First-principles data

With LDA, we obtain for Ge9Sn2Si [Cm] (+0.75% uniaxial strain along [001]) a d_max from Sn to its first coordination shell of 2.603 Å and a mean transverse normal strain of -0.176 %.

With PBEsol, we obtain for PbCdF4 [P4/mmm] (remark: doubtful: it includes the strain energy of another functional's geometry) an enthalpy of formation of -2.21 eV/atom.

With GW (G₀W₀@PBE), we obtain for 3C-SiC [F-43m] (-3% biaxial strain in the (110) plane) a calculated band gap of 1.69 eV. Experimentally, unstrained SiC (3C, F-43m) has a band gap of 2.2 eV (298 K).

Calculations on TaW2Nb [P2/m] ((001) biaxial strain, ε = -2.4%) with PBE yield a density of states N(E) averaged over approximately EF ± 0.2 eV of 0.669 states/eV per atom, a ⟨vF⟩ of 5.936 10⁵ m/s and a mean in-plane stress σ∥ (positive = tensile) of -7.500 GPa.

Calculations on Y2GeMoS8 [I-4m2] ((001) biaxial strain, ε = -3%) with PBEsol yield an atomic volume of 23.2 A^3/atom.

With rev-vdW-DF2, we obtain for MoW2NbSe8 [P3m1] (at 4 GPa) a density of states N(E) averaged over approximately EF ± 0.4 eV of 0.220 states/eV per atom.

Calculations on Zn3CTe [Pmmm] with PBEsol yield a density of states N(E) averaged over approximately EF ± 0.2 eV of 0.219 states/eV per atom.

With LDA, we obtain for hexagonal BN an atomic volume of 8.6 A^3/atom. Experiment gives it a volume of 9.04 Å³/atom (diffraction).

With SCAN, we obtain for rutile NbO2 a N(EF) of 0.491 states/eV per atom.

Calculations on Mo2S3Se [P2_1/m] (ε_[010] = +0.5%, uniaxial) with PBE0@PBE yield a calculated band gap of 1.85 eV. Measurements on Mo2S3Se (alloy, P63/mmc) find an optical gap of 1.79 eV (1 layer, photoluminescence).

With PET-MAD-S 1.6 (machine-learned potential), we obtain for CdSiAs2 [P3m1] an atomic volume of 24.9 A^3/atom.

Calculations on TaNbC2 [P4/mmm] with PBE yield a min. optical phonon freq. at Γ (imag. as negative) of 178.0 1/cm.

Calculations on Pb3Hg3Zn2Se8 [Cmm2] with PET-OMat-S (machine-learned potential) (remark: without LO-TO splitting) yield a top zone-centre optical mode of 177 1/cm.

With LDA, we obtain for AlCu [Pm-3m] an atomic volume of 12.5 A^3/atom. Measurements on AlCu (C2/m) find a volume of 14.03 Å³/atom (diffraction).

Calculations on Ga3InSe3S [P3m1] ((0001) biaxial strain, ε = -2%) with PET-OMat-S+D3(BJ) (machine-learned potential) yield a min. optical phonon freq. at Γ (imag. as negative) of 19.14 1/cm.

Calculations on Al2Ga2PAs3 [Cm] (ε_[100] = +2%, uniaxial) with GW (G₀W₀@PBE) yield a calculated band gap of 1.75 eV.

With PBE, we obtain for Zr2HfSe6 [Immm] (remark: doubtful) a density of states N(E) averaged over approximately EF ± 0.2 eV of 0.355 states/eV per atom.

With PBE+D3(BJ), we obtain for TiZr3SSe7 [P3m1] an enthalpy of formation of -1.32 eV/atom.

With PBE, we obtain for K2Cd2PSb [P3m1] an enthalpy of formation of -0.29 eV/atom.

With PBEsol, we obtain for CsCl-type AlFe (at 2.5 GPa) a lattice parameter a of 2.833 Å, a calculated density of 6.046 g/cm^3, an average distance from each atom to its closest neighbor of 2.454 Å, a minimum distance from Fe to its nearest neighbors of 2.454 Å, a d_max from Fe to its first coordination shell of 2.454 Å and a volumetric strain of -1.266 %. Experiment gives AlFe (CsCl type, Pm-3m) at ambient pressure a = 2.903 Å. Experiment gives AlFe (Pm-3m) at ambient pressure a density of 5.6 g/cm³.

With PBEsol, we obtain for AgTlI2 [I4/mcm] (+1% biaxial strain in the (001) plane, other dimensions held) a total energy per atom referenced to zero strain of 0.952 meV atom⁻¹ and a mean in-plane stress σ∥ (positive = tensile) of 0.480 GPa.

Calculations on SnHfO4 [Cmmm] (ε_[001] = -0.5%, uniaxial) with PBE (remark: without LO-TO splitting) yield a top zone-centre optical mode of 740 1/cm.

Calculations on CsRbAgInF6 [F-43m] with PBEsol yield a calculated density of 5.133 g/cm^3, an average distance from each atom to its closest neighbor of 2.334 Å, a lattice parameter a of 8.956 Å and an average of the 2 shortest interatomic distances from the F site of 2.239 Å.

With GLLB-SC, we obtain for a sheet of PtSe2 (in-plane uniaxial ε = +2.4%, ⊥ shortest lattice translation, other dimensions kept constant) a calculated direct gap Eg,dir of 2.043 eV.

With PBEsol, we obtain for Sn2CuAu [P-6m2] (ε_[1-100] = -2%, uniaxial) a mean transverse normal strain of 0.730 %.

With PET-OMat-S (machine-learned potential), we obtain for NbZr2HfO8 [P-4m2] (remark: without LO-TO splitting) a top zone-centre optical mode of 673 1/cm.

Calculations on Ge3Si3N8 [Imm2] ((100) biaxial strain, ε = +1.5%) with MACE-MPA-0 (machine-learned potential) yield a total energy per atom referenced to zero strain of 7.897 meV atom⁻¹ and a mean in-plane stress σ∥ (positive = tensile) of 8.765 GPa.

Calculations on Cr2PdB [I-4] with PBE yield a lattice parameter a of 8.983 Å and a lattice parameter c of 4.382 Å.

With r2SCAN, we obtain for Al8Cu2PtRu [C222] ((001) biaxial strain, ε = -2.25%) a lattice parameter a of 4.892 Å, a b-axis length of 8.302 Å, a lattice parameter c of 8.702 Å, a calculated density of 6.006 g/cm^3, an average distance from each atom to its closest neighbor of 2.512 Å and a minimum distance from Al to its nearest neighbors of 2.532 Å.

With LDA, we obtain for Zn5Hg3S8 [Pm] (ε_[010] = +2%, uniaxial) a harmonic average of the effective mass of holes over crystal directions of 0.264 m0, a total energy per atom referenced to zero strain of 1.673 meV atom⁻¹ and a uniaxial stress (tension positive) of 1.347 GPa.

Calculations on YKF4 [R-3m] with PBE yield a min. optical phonon freq. at Γ (imag. as negative) of 87.03 1/cm, an average ε∞ of 2.179, a static refractive index n(0) averaged over directions of 1.476 and a linear birefringence (e-ray index minus o-ray index) of 0.007.

With LDA, we obtain for SnZrTe4 [P2/m] (ε_[001] = +2%, uniaxial) a density of states N(E) averaged over approximately EF ± 0.2 eV of 0.485 states/eV per atom.